Computed values

According to PET-OMAD-S (machine-learned potential), matlockite-type BaFI (P4/nmm) has a VRH shear modulus G of 12.96 GPa, a Young's modulus E in the Hill approximation of 33.88 GPa, an elastic tensor component C11 of 48.99 GPa, an elastic tensor component C12 of 21.52 GPa, an elastic tensor component C13 of 25.66 GPa and an elastic tensor component C33 of 29.30 GPa. In the lab, BaFI (P4/nmm) shows a C11 of 55.8 GPa (sound velocities) and a C33 of 31.9 GPa (sound velocities).
According to PBEsol, AlB2-type YB2 (P6/mmm) has a basal-plane ρλ of 10.19 10⁻¹⁶ Ω m² and a c-axis resistivity–mean free path product of 14.36 10⁻¹⁶ Ω m².
According to PBEsol, theta-Al2Cu (I4/mcm) (at 3 GPa) has a unit-cell edge length a of 5.945 Å, a c of 4.790 Å, a calculated density of 4.611 g/cm³, a mean distance to the closest neighbouring atom of 2.490 Å, a minimum first-shell coordination distance d_min of Cu of 2.395 Å and a distance from Cu to its farthest first-shell neighbor of 2.537 Å. Measurements on Al2Cu (θ (tetragonal), I4/mcm) at ambient pressure find a = 6.066, c = 4.874 Å. Measurements on Al2Cu (θ, I4/mcm) at ambient pressure find a density of 4.36 g/cm³.
At the r2SCAN level, AlB2-type NbB2 (P6/mmm) shows a wavenumber of the lowest-lying optical phonon at the Brillouin zone centre (negative if imaginary) of 426.2 cm^-1, a phonon contribution to the basal-plane electrical resistivity at 300 K of 9.848 uOhm cm, a c-axis resistivity due to electron-phonon scattering at 300 K of 9.832 uOhm cm, an electron-phonon coupling parameter of 0.800 and an average distance an electron travels between collisions at 300 K of 6.695 nm. In experiments on it, the resistivity is 12 μΩ cm (C32, hexagonal), the resistivity is 32 μΩ cm (AlB2 type, 298 K) and the electron–phonon coupling constant is 0.36 (polycrystal, by McMillan's formula, McMillan formula from calorimetric Tc and Debye temperature).
According to PBE, CsCl-type RuSi (No. 221) (+1.5% [110] uniaxial strain, lateral dimensions fixed) (remark: doubtful) has a density of states N(E) averaged over approximately EF ± 0.2 eV of 0.140 states/eV per atom.
According to MACE-MPA-0 (machine-learned potential), intermetallic Mo3Ag (No. 223) has a wavenumber of the lowest-lying optical phonon at the Brillouin zone centre (negative if imaginary) of 73.14 cm^-1.
At the PBEsol level, the indium phosphide InP (under biaxial strain of -1% in the (111) plane) shows a mh* (harmonic average over directions) of 0.121 m₀, a strain energy Es of 2.279 meV atom⁻¹ and an average in-plane normal stress (+ tensile, − compressive) of -1.436 GPa. In the lab, unstrained InP (F-43m) shows a hole mass of 0.64 m_e (weighted average).
According to PBE, rock-salt PbSe has a calculated energy gap of 0.44 eV. Measurements on it find a band gap of 0.27 eV (powder, diffuse reflectance).
At the PET-OMat-S+D3(BJ) (machine-learned potential) level, wurtzite ZnS (P63mc) shows an atomic volume of 19.5 A^3/atom. When it is measured, the volume is 19.81 Å³/atom (diffraction).
At the r2SCAN level, hcp Re (P63/mmc) (+2.4% biaxial strain in the (0001) plane) shows a density of states N(E) averaged over approximately EF ± 0.2 eV of 0.883 states/eV per atom, a strain energy Es of 36.46 meV atom⁻¹ and an average in-plane normal stress (+ tensile, − compressive) of 15.56 GPa.
At the LAK level, the tin silicide SnSi3 (No. 156) shows an atomic volume of 24.2 A^3/atom.
According to PBE, the magnesium cadmium selenide MgCdSe2 (No. 166) (remark: doubtful: it includes the strain energy of another functional's geometry) has a ΔEf of -0.83 eV atom⁻¹.
At the MACE-MPA-0 (machine-learned potential) level, intermetallic TaWMoIr (No. 216) shows a ΔEf of -0.09 eV atom⁻¹.
According to rev-vdW-DF2, Ge2STe (No. 160) (under biaxial strain of -0.5% in the (0001) plane) has a compression modulus of 40 GPa.
According to LDA, Au (Fm-3m) has an elastic tensor component C11 of 208.7 GPa, an elastic tensor component C12 of 182.6 GPa, an elastic tensor component C44 of 53.17 GPa, a Poisson's ratio νH in the Hill approximation of 0.424, a polycrystalline longitudinal sound velocity of 3.455 km/s and a polycrystalline transverse sound velocity of 1.252 km/s. Experiment gives Au (Fm-3m) a C11 of 186 GPa (single crystal, 298 K, adiabatic), a C12 of 163.1 GPa (single crystal, 300 K, adiabatic), a C44 of 42 GPa (cubic, single crystal, 296.5 K), a Poisson's ratio of 0.42, a longitudinal speed of sound of 3.24 km/s (293 K, hard-drawn) and a transverse speed of sound of 1200 m/s (293 K, hard-drawn).
At the PBEsol level, fcc Ti (at p = 8 GPa) shows an electron-phonon coupling parameter of 1.224 and an average distance an electron travels between collisions at 300 K of 1.688 nm. As measured, Ti (hcp, P63/mmc) at ambient pressure has an electron–phonon coupling constant of 0.38.
At the PBEsol level, NaTl-type AlLi shows a ΔEf of -0.17 eV atom⁻¹. Measurements on it find a formation enthalpy of -48.6 kJ/mol, or -0.252 eV/atom (experimental value quoted from Barin's thermochemical tables).
According to r2SCAN, bcc Na (under biaxial strain of +1% in the (110) plane) has an electron-phonon coupling parameter of 0.167 and an average distance an electron travels between collisions at 300 K of 46.48 nm. Measurements on unstrained Na (Im-3m) find an electron–phonon coupling constant of 0.16 (empirical, from tunnelling, Tc and specific heat).
According to LDA, antiperovskite Sr3NSb (under biaxial strain of +1.6% in the (111) plane) (remark: doubtful: the gap is so narrow that the bands may be crossed or inverted) has a calculated minimum direct energy gap of 0.068 eV. Experimentally, unstrained Sr3NSb (Pm-3m) has a band gap of 1.15 eV (powder, diffuse reflectance).
At the PBE level, hcp Mg ((10-10) biaxial strain, ε∥ = +4.5%, ε⊥ = 0) shows a wavenumber of the lowest-lying optical phonon at the Brillouin zone centre (negative if imaginary) of 91.69 cm^-1.
At the r2SCAN level, BN (F-43m) (+0.5% biaxial strain in the (111) plane) shows a mh* (harmonic average over directions) of 0.503 m₀, a strain energy Es of 0.844 meV atom⁻¹ and an average in-plane normal stress (+ tensile, − compressive) of 5.265 GPa.
According to PBEsol, the calcium zinc antimonide CaZn2Sb2 (No. 164) (at p = 6 GPa) has a wavenumber of the lowest-lying optical phonon at the Brillouin zone centre (negative if imaginary) of 49.31 cm^-1.
According to PBEsol, fluorite-type LuH2 (No. 225) (under biaxial strain of +2.25% in the (001) plane) has a basal-plane ρλ of 13.66 10⁻¹⁶ Ω m², a c-axis resistivity–mean free path product of 14.57 10⁻¹⁶ Ω m², a strain energy Es of 5.180 meV atom⁻¹ and an average in-plane normal stress (+ tensile, − compressive) of 3.477 GPa.
At the B3PW91 level, rock-salt BaTe (Fm-3m) shows a calculated energy gap of 2.55 eV.
According to PBE+rVV10L, intermetallic TiRu3Ta2 (No. 164) has a calculated energy gap of 0.00 eV.
At the optB86b-vdW level, lithium niobite (NbLiO2) (at p = 16 GPa) shows a mh* (harmonic average over directions) of 0.597 m₀.
At the PBEsol level, cubic Rb2Se shows a calculated minimum direct energy gap of 2.164 eV.
At the PBEsol level, intermetallic Ti2Ag (No. 139) shows a bulk resistivity at room temperature of 26.1 uOhm cm.
According to PBEsol, the magnesium zinc telluride Mg2ZnTe3 (No. 119) (remark: doubtful) has a c of 19.09 Å.
According to PET-OMAD-S (machine-learned potential), L10 AuCu (P4/mmm) has an atomic volume of 14.2 A^3/atom. When it is measured, the volume is 14.39 Å³/atom (diffraction).
At the HSE06@PBE level, the strontium gallium tin hydride SrGaSnH (No. 156) (+1.5% [0001] uniaxial strain) shows a calculated energy gap of 0.91 eV.
According to r2SCAN, buetschliite (CaK2C2O6) has a ΔEf of -2.20 eV atom⁻¹.